According to HSE06@PBE, a sheet of Al5Ga3Te4Se4 has a calculated smallest direct gap of 1.921 eV. According to rSCAN, SrCd₂As₂ in P-3m1, No. 164 (same cell size and shape as SrCu₂As₂) has a calculated smallest direct gap of 0.652 eV. At the GGA-PBE level, Mg₅S₃SeTe in Imm2, No. 44 (at 8 GPa) shows a calculated smallest direct gap of 2.173 eV. At the GW (G0W0 from PBE) level, In2GeSiO7 in Cm (+3% biaxial strain in the (001) plane) shows a calculated smallest direct gap of 3.988 eV. At the GGA-PBE level, AlInC₃N₆ in R3c, No. 161 (same cell size and shape as InGaC₃N₆) shows a calculated smallest direct gap of 2.322 eV. According to HSE06@PBE, CdZnS2 in Ima2 (-1.5% biaxial strain in the (100) plane) has a calculated smallest direct gap of 2.413 eV. According to HSE06@PBE, Ag₅PS₄I₂ in Amm2, No. 38 ((001)-plane biaxial strain: +2%) has a calculated smallest direct gap of 2.365 eV. When unstrained MoTe2 (P63/mmc) is measured, the smallest direct gap is 1.06 eV (spectroscopic ellipsometry). According to HSE06@PBE, 2H-MoTe₂ in P6₃/mmc, No. 194 ((0001)-plane biaxial strain: +1%) has a calculated smallest direct gap of 1.442 eV. According to B3LYP, Mg₅S₃Se₂ in R3m, No. 160 has a calculated smallest direct gap of 4.260 eV. At the HSE06@PBE level, NaZnF3 in Pnma (+3% biaxial strain in the (001) plane) shows a calculated smallest direct gap of 6.253 eV. Experiment gives RuSi (P213) a band gap of 0.31 eV (activated resistivity). According to GGA-PBE, FeSi-type RuSi in P2₁3, No. 198 has a calculated smallest direct gap of 0.320 eV. At the PBE0 level, AgSbCl4 in C2/m shows a calculated smallest direct gap of 3.591 eV.